First-principles data

| Compound | Symmetry | Case | Functional | Remark | Largest spin moment on one atom [μB] | observed |
|---|---|---|---|---|---|---|
| VSnS2Se2 | #164 | +2% equibiaxial strain in (0001), other strain components zero | HSEsol | - | 1.435 | - |
| MnPtO4 | #2 | - | r2SCANh | - | 2.997 | - |
| Mg4CoNiO6 | #12 | - | LDA | - | 2.537 | - |
| VTe2 (vanadium ditelluride) | #187 | +2% biaxial strain parallel to (0001) | optB88-vdW+U | - | 2.036 | - |
| LiLa2FeO6 | #148 | - | r²SCAN | not the ground state | 2.461 | - |
| MnGe4SSe4 | #160 | - | PBEsol | not the ground state | 4.234 | - |
| BiFeO3 | Pm | - | TM | not the ground state | 3.970 | BiFeO3 (R3c): ordered moment 3.9 μB (for Fe, give or take 0.2, including the spin that spreads onto neighbouring oxygen, at 5 K, by inelastic neutron scattering, on a single crystal) |
| alpha-molybdenum trichloride | - | - | vdW-DF-cx | - | 1.747 | - |